First-principles data

Within r²SCAN, Nb2 Ni3 Rh1 Zn2 [#224] is found to have a ΔH_f of -0.27 eV atom⁻¹. Within r²SCAN, Ni2Ga2Al [P-3m1] is found to have a ΔH_f of -0.51 eV atom⁻¹. Within r2SCAN+rVV10, Nb1 O1 Ti2 [#4] is found to have a ΔH_f of -1.50 eV atom⁻¹. Be1 Ni2 [#62] was studied in r²SCAN, where its ΔH_f equals -0.25 eV atom⁻¹. Al1 Ga1 Mn2 Si2 [#99] was studied in HSEsol, where its ΔH_f equals -0.01 eV atom⁻¹. ordered K0.75Li0.25Si [#14] was studied in r²SCAN, where its ΔH_f equals -0.17 eV atom⁻¹. Within r²SCAN, ordered Hf0.5Ti0.5O2 [#88] (non-spin-polarized) is found to have a ΔH_f of -3.57 eV atom⁻¹. In experiments on HfTiO4 (orthorhombic alpha-PbO2 type, disordered, Pbcn), the formation enthalpy is -2034 kJ/mol, or -3.513 eV/atom (powder, 298 K, oxide-melt solution calorimetry with tabulated oxide enthalpies). Within r2SCAN+U+rVV10, scacchite (MnCl2) [#166] is found to have a ΔH_f of -1.64 eV atom⁻¹. When MnCl2 (R-3m) is measured, the formation enthalpy is -115.2 kcal/mol, or -1.665 eV/atom (CdCl2 type, 298 K). Within r²SCAN, Hf3 Ni3 Sb4 [#220] is found to have a ΔH_f of -0.60 eV atom⁻¹. Within r2SCAN+U, Ca4FeAl5Si6O24(OH)2 [Pm] is found to have a ΔH_f of -3.11 eV atom⁻¹. Al1 Ca2 O18 Sn5 Sr3 Y1 [#143] was studied in HSE, where its ΔH_f equals -2.41 eV atom⁻¹. Within r²SCAN, C1 Ta1 [#194] is found to have a ΔH_f of -0.64 eV atom⁻¹. In experiments on C1 Ta1 (Fm-3m), the formation enthalpy is -146.5 kJ/mol (298 K). Within r2SCAN+U, Mg15CoO16 [R-3m] is found to have a ΔH_f of -2.93 eV atom⁻¹. Within r2SCAN+U, Fe2 Mn1 O6 Tc1 [#146] is found to have a ΔH_f of -1.78 eV atom⁻¹. Au1 Hg2 [#140] was studied in r²SCAN, where its ΔH_f equals 0.01 eV atom⁻¹. Within r²SCAN, Hf1 N1 Nb4 [#139] is found to have a ΔH_f of -0.58 eV atom⁻¹.